Calculated properties

| crystal | space group | system | theory | remark | result | experiment |
|---|---|---|---|---|---|---|
| PbBiGaTe4 | I-4m2, tetragonal | - | MACE-MPA-0 (machine-learned potential) | - | enthalpy of formation -0.14 eV atom⁻¹ | - |
| lithium tantalate | Cmcm, orthorhombic | - | DFT-PBEsol | - | unit-cell edge length a 6.589 Å; b-axis length 7.527 Å; lattice parameter c 5.635 Å; calculated density 5.606 g/cm³; average nearest-neighbor distance ⟨dNN⟩ 1.903 Å; minimum first-shell distance around Li 1.971 Å | LiTaO3 (3m, R3c): density = 7.45 g/cm³ (single crystal) |
| NaBiF6 | Fm-3m | - | DFT-PBEsol | - | orientationally averaged electronic relative permittivity εr,∞ 1.897; n∞ (orientational average) 1.377; refractive index difference ne − no 0.000 | - |
| Mn2CoNiGe2 | P-6m2, hexagonal | (0001) in-plane biaxial strain of -1.5% | DFT (LDA) | - | atomic volume 11.3 Å³/atom | - |
| WC-type NbN | P-6m2 | on the lattice of WN | PET-MAD-S 1.6 (machine-learned potential) | - | compression modulus 314 GPa | unstrained NbN (hexagonal epsilon-NbN, P63/mmc): bulk modulus = 373.3 GPa (ceramic, 300 K, ultrasonic interferometry) |
| ordered In0.25Ga0.75Sb | Pm, monoclinic | uniaxial strain ε = -4.5% along [001] | hybrid DFT (HSE06) | doubtful: the step to a band edge, which was taken from another method's bands, may not hold here | calculated VBM–CBM gap 0.00 eV | unstrained In0.25Ga0.75Sb (alloy, F-43m): band gap = 0.5 eV (polycrystal, 300 K, electrical and optical) |
| SnHfSSe3 | P3m1 | - | PET-MAD-S 1.6+D3(BJ) (machine-learned potential) | - | minimum optical phonon frequency ω_min at the Γ point (imaginary modes negative) 21.03 cm⁻¹ | - |
| beta-tin(II) selenide | Cmcm, orthorhombic | +1.6% biaxial strain parallel to (010), zero out-of-plane strain | rev-vdW-DF2 | - | E(ε) − E(0) 4.974 meV/atom; ⟨σ∥⟩ (tension positive) 1.826 GPa | - |
| PbNbCSn | P3m1 | - | DFT-PBEsol | - | DOS within ~0.2 eV of EF 0.661 states/eV per atom | - |
| anti-Ruddlesden-Popper Sr4Sb2O | - | using the Sr4Bi2O cell parameters | DFT-PBEsol | without LO-TO splitting | maximum zone-center phonon frequency (no LO-TO splitting) 283 cm⁻¹ | - |
| PbZnTe2 | R3m, rhombohedral | - | DFT-PBE | - | calculated smallest valence-to-conduction band gap at the same k-point 1.384 eV | - |
| CsTlVO3 | Cmcm, orthorhombic | - | PBE+U | - | maximum atom-resolved spin moment 1.060 μB | - |
| Ag3Cu3Sn2 | Pm | - | PBE+D3(BJ) | doubtful: it includes the strain energy of another functional's geometry | enthalpy of formation 0.08 eV atom⁻¹ | - |
| In2GaSbAs2 | P3m1 | +1.6% uniaxial strain along [0001], other dimensions held | DFT-PBEsol | - | DOS within ~0.2 eV of EF 0.090 states/eV per atom; E(ε) − E(0) 2.249 meV/atom; uniaxial stress σ (positive in tension) 1.570 GPa | - |
| Sr3Ti2SnO9 | P4/mmm, tetragonal | - | DFT (r2SCAN) | - | enthalpy of formation -3.15 eV atom⁻¹ | - |
| alpha-Ga4GeO8 | - | under an applied pressure of 6 GPa | BLYP | - | hole eff. mass (directional harmonic avg.) 3.285 mₑ | - |
| BaCaPb2O6 | P4/mmm, tetragonal | - | DFT (r2SCAN) | doubtful | DOS within ~0.2 eV of EF 0.070 states/eV per atom | - |
| zinc(II) sulfide | P6_3/mmc, hexagonal | - | HSE06@PBE | - | calculated smallest valence-to-conduction band gap at the same k-point 2.625 eV | ZnS (sphalerite, F-43m): band gap = 3.6 eV (at Γ) |
| copper(II) oxide | P4_2/mmc, tetragonal | +3% shear deformation between [110] and [001] | DFT-PBE | - | DOS within ~0.2 eV of EF 0.562 states/eV per atom; Fermi velocity averaged over the Fermi surface 2.917 10⁵ m/s; E(ε) − E(0) 0.424 meV/atom; shear stress component 0.411 GPa | - |
| trirutile Al2TeO6 | - | - | DFT-PBE | doubtful | average nearest-neighbor distance ⟨dNN⟩ 1.917 Å | - |
| GeBi2Te4 | I-4m2, tetragonal | - | rev-vdW-DF2 | - | enthalpy of formation -0.07 eV atom⁻¹ | GeBi2Te4 (R-3m): formation enthalpy = -149.8 kJ/mol (298 K, EMF) |
| stannic oxide | C222_1, orthorhombic | using the TiO2 cell parameters | PET-OMAD-S (machine-learned potential) | - | minimum optical phonon frequency ω_min at the Γ point (imaginary modes negative) -55.41 cm⁻¹ | - |
| Au5Sb | R32, rhombohedral | - | LAK | - | DOS within ~0.2 eV of EF 0.259 states/eV per atom | - |
| In5AlP2Sb4 | P3m1, trigonal | - | PET-OMAD-S (machine-learned potential) | - | polycrystalline shear modulus in the Voigt-Reuss-Hill approximation 20.50 GPa; Hill Young's modulus EH 53.78 GPa; elastic constant C11 74.77 GPa; elastic constant C12 31.65 GPa; elastic constant C13 31.10 GPa; elastic constant C33 93.73 GPa | - |
| ordered Sn0.5Si0.5O2 | Cmmm, orthorhombic | under an applied pressure of 3 GPa | DFT-PBE | - | CBM effective mass 0.29 mₑ | - |
| Hg2ZnTe3 | C2, monoclinic | (100) in-plane biaxial strain of +1% | DFT-PBE | - | calculated smallest valence-to-conduction band gap at the same k-point 0.863 eV | - |
| HfZr5Ti4Si6 | Amm2, orthorhombic | +3% biaxial strain parallel to (001), zero out-of-plane strain | revPBE | - | DOS within ~0.4 eV of EF 0.656 states/eV per atom | - |
| scandium mononitride | P6_3mc, hexagonal | using the GaN cell parameters | DFT-PBE | without LO-TO splitting | maximum zone-center phonon frequency (no LO-TO splitting) 708 cm⁻¹ | ScN (Fm-3m): highest zone-centre phonon = 340.7 cm⁻¹ (film, spectroscopic ellipsometry) |
| ordered In0.5Al0.5P | P-4m2, tetragonal | - | GW (G0W0@PBE) | - | calculated smallest valence-to-conduction band gap at the same k-point 2.269 eV | In0.5Al0.5P (alloy, F-43m): smallest direct gap = 2.61 eV (film, 6e+17 carriers per cm³, p-type cladding layer in laser structure, photoreflectance) |
| ordered AlP0.5As0.5 | R3m, rhombohedral | (0001) in-plane biaxial strain of +3% | DFT (r2SCAN) | - | calculated smallest valence-to-conduction band gap at the same k-point 2.112 eV | - |
| W3AlC2 | P6_3/mmc, hexagonal | - | LAK | - | atomic volume 12.6 Å³/atom | - |
| GeHf2O6 | C222, orthorhombic | - | MACE-MPA-0 (machine-learned potential) | - | atomic volume 22.2 Å³/atom | - |